- 39R-SiC [R3m]: Vashishta (force field) volume per atom 10.3 Å^3/atom; vs experiment: SiC (P3m1): volume 10.34 Å³/atom (diffraction)
- Sr2PdAu3Ge4 [Ibam], Ibam order with 50% unlike pairs: optB88-vdW density of states within about 0.4 eV of the Fermi energy 0.396 states/eV per atom
- holmium cobalt silicide Ho2Co3Si5 [Ibam, No. 72]: DFT-PBE ΔEf -0.77 eV per atom
- AlB2P3 [Cmcm, No. 63]: rev-vdW-DF2 ΔEf 0.10 eV per atom